At the PET-OMat-S (machine-learned potential) level, ZrCr2N3 (P-3m1) shows a C44 of 127.6 GPa, a Poisson's ratio (Voigt–Reuss–Hill average) of 0.214, a polycrystalline longitudinal sound velocity of 7.316 km s⁻¹, a vt (polycrystal) of 4.413 km s⁻¹ and a θD^el of 675.6 K.

According to PBE, Al3As2PO12 (C2) (+1.6% uniaxial strain along [001], other dimensions held) has an electron effective mass m* of 0.65 m_0.

According to LDA, cubic perovskite silver tantalate ((001)-plane biaxial strain: -3%, cell clamped out of plane) has an electron effective mass m* of 0.34 m_0.

At the PBE+U level, RbMnTiF7 (Cmcm) shows a net spin moment of 0.50 μB/atom.

According to r2SCAN, TiCu2Al (P4mm) has a DOS within ~0.2 eV of EF of 0.578 states/eV per atom and a mean Fermi velocity ⟨vF⟩ of 3.940 10⁵ m/s.

According to PBE+D3, Cd3HgS3Se (Pm) (uniaxial strain ε = +1.5% along [001]) has an electron effective mass m* of 0.08 m_0.

At the HSE06 level, ZrSnS3Se (P3m1) shows a theoretical direct band gap of 2.058 eV.

At the PBEsol level, In6AlP3Sb4 (R3m) (at 1.5 GPa) shows an a of 4.337 Å, a c lattice constant of 74.60 Å, a calculated density of 5.311 g/cm3, a mean nearest-neighbor separation of 2.605 Å, a shortest P–X distance (X in the first shell) of 2.519 Å and a longest P bond length in the first coordination shell of 2.606 Å.

At the PBE level, SmCrGe3 (P6_3/mmc) shows a volume of 18.6 Å^3/atom.

In the lab, YSb (Fm-3m) shows a volume of 29.28 Å³/atom (diffraction). According to PET-OMat-S (machine-learned potential), NaCl-type yttrium monoantimonide has a volume of 29.9 Å^3/atom.

At the PBE+D3(BJ) level, Tl2SbBi (P4/mmm) shows a DOS within ~0.2 eV of EF of 0.460 states/eV per atom, a VRH shear modulus G of 17.90 GPa, a VRH-averaged elastic modulus E of 47.25 GPa and a Poisson's ratio (Voigt–Reuss–Hill average) of 0.319.

According to MACE-MPA-0 (machine-learned potential), Co3Ag2Cu (P3m1) has a VRH shear modulus G of 47.97 GPa, a VRH-averaged elastic modulus E of 127.9 GPa, a C11 of 225.0 GPa, a C12 of 120.6 GPa, a C13 of 65.33 GPa and a C33 of 205.2 GPa.

According to GFN1-xTB (tight binding), Ga2PAs (Pmn2_1) (ε_biax = +1% in the (001) plane) (remark: without LO-TO splitting) has a top zone-centre optical mode of 315 1/cm.

At the PBEsol level, Cd3ZnS2Se2 (Pm) (ε_biax = +2.4% in the (001) plane) shows an electron effective mass m* of 0.08 m_0.

At the PBEsol+D3 level, CdZnS2 (P3m1) (ε_biax = +4.5% in the (11-20) plane) shows a theoretical band gap of 0.80 eV.

According to r2SCAN, SnGeSi (Imm2) (+2% uniaxial strain along [100]) has a longest Ge bond length in the first coordination shell of 2.612 Å and a mean transverse strain ε_trans of -0.426 %.